DFT results

1. InAlNSb (space group P3m1): PBEsol lowest ω_opt(Γ) (< 0 if imaginary) 59.36 cm⁻¹
2. BN (boron nitride) (space group No. 194): revPBE+D3(BJ) energy difference ΔE with respect to the zincblende phase 1758 meV/atom
3. RbAg3Br4 (space group Pm-3m): r2SCAN electron effective mass m* 0.24 m_e
4. hexagonal trisodium phosphide (space group No. 194): PET-MAD-S 1.6 (machine-learned potential) (remark: without LO-TO splitting) highest phonon wavenumber at q = 0 (without LO–TO splitting) 241 cm⁻¹
5. ZnO (space group F-43m), +3% biaxial strain in the (111) plane: PBE+D3 strain energy 15.32 meV/atom, ⟨σ_∥⟩ (tension positive) 6.578 GPa
6. fluorite-type plumbous fluoride: PBEsol average volume per atom 17 Å3/atom; vs expt.: volume = 18.02 Å³/atom (diffraction)
7. TiNiSn (titanium nickel stannide) (space group No. 216), lattice fixed to that of HfNiSn: PBEsol0 net magnetic moment μ 0.0 μB per atom
8. marcasite-type FeSe2 (space group Pnnm): LDA calculated direct band gap 0.827 eV
9. AlB2-type lutetium diboride (space group No. 191): SevenNet-l3i5 (machine-learned potential) average volume per atom 11 Å3/atom; vs expt.: volume = 11.26 Å³/atom (diffraction)
10. MgZnSSe (space group No. 25): HSE06@PBE calculated energy gap 3.1 eV
11. TiSiC2 (space group P-4m2), +2% biaxial strain in the (110) plane, other dimensions held: BLYP electron effective mass m* 0.53 m_e
12. CdSO₄ (anhydrous cadmium sulfate) (space group No. 82): PET-OMAD-S (machine-learned potential) (remark: without LO-TO splitting) highest phonon wavenumber at q = 0 (without LO–TO splitting) 1068 cm⁻¹
13. TlBiS₂ (thallium bismuth disulfide) (space group No. 166): PBEsol C33 63.73 GPa, C44 32.06 GPa, Poisson's ratio from the Hill-averaged bulk and shear moduli 0.279, v_L (polycrystal) 3.263 km s⁻¹, aggregate shear-wave velocity V_S 1.807 km s⁻¹, Θ_D (elastic) 202.0 K
14. YAg2B2C (space group I4/mmm): LDA average volume per atom 13 Å3/atom
15. NbTaAl2 (space group I4/mmm): PBEsol density ρ 8.303 g/cc, avg. NN distance r_NN 2.806 Å, lattice constant a 3.968 Å, length of lattice vector c 8.329 Å, mean distance d_avg of the 12 nearest atoms from the Nb site 2.853 Å
16. AlN (aluminium nitride): PBEsol lattice constant a 3.114 Å, length of lattice vector c 4.984 Å, density ρ 3.253 g/cc, avg. NN distance r_NN 1.891 Å; vs expt.: a = 3.112, c = 4.982 Å (300 K), density = 3.28 g/cm³ (hexagonal)
17. wurtzite BP (space group P63mc), at 8 GPa: PBEsol C33 519.9 GPa, C44 138.2 GPa, Poisson's ratio from the Hill-averaged bulk and shear moduli 0.164, v_L (polycrystal) 11.70 km s⁻¹, aggregate shear-wave velocity V_S 7.421 km s⁻¹, Θ_D (elastic) 1091 K; vs expt.: BP (F-43m) at ambient pressure: Poisson's ratio = 0.19, Debye temperature = 950 K (calorimetric, T→0 limit from published cryogenic heat capacities)
18. NbTa₂CN₂ (space group No. 187), lattice fixed to that of NbW₂CN₂: PBEsol c-axis resistivity scaling figure of merit (ρ_0λ) 32.52 10⁻¹⁶ Ω m²
19. HfSiC₂ (space group No. 156): PBEsol formation energy from the elements 0.0 eV/atom
20. hcp Re (space group P63/mmc), +2.4% biaxial strain in the (0001) plane: r2SCAN (remark: without LO-TO splitting) highest phonon wavenumber at q = 0 (without LO–TO splitting) 103 cm⁻¹
21. CdAs₂O₆ (cadmium metaarsenate) (space group No. 162): PBEsol average volume per atom 11 Å3/atom; vs expt.: volume = 10.91 Å³/atom (293 K, diffraction)
22. Sr₂Si (distrontium silicide) (space group No. 62): PET-OMAD-S (machine-learned potential) (remark: without LO-TO splitting) highest phonon wavenumber at q = 0 (without LO–TO splitting) 248 cm⁻¹
23. NbMoCN (space group No. 156): SevenNet-0 (machine-learned potential) C44 94.74 GPa, Poisson's ratio from the Hill-averaged bulk and shear moduli 0.354, v_L (polycrystal) 7.657 km s⁻¹, aggregate shear-wave velocity V_S 3.639 km s⁻¹, Θ_D (elastic) 550.2 K
24. Ag (metallic silver): PBEsol density of states N(E) averaged over approximately E_F ± 0.2 eV 0.263 states/eV per atom, ⟨v_F⟩ 14.21 10⁵ m/s, shear modulus (VRH average) 34.89 GPa, Young's modulus E in the Hill approximation 95.31 GPa, C11 143.2 GPa, C12 106.2 GPa; vs expt.: shear modulus = 27 GPa (isotropic), Young's modulus = 75 GPa (annealed), C11 = 120 GPa (fcc, single crystal, 298 K), C12 = 93 GPa (cubic, single crystal, 298 K, adiabatic)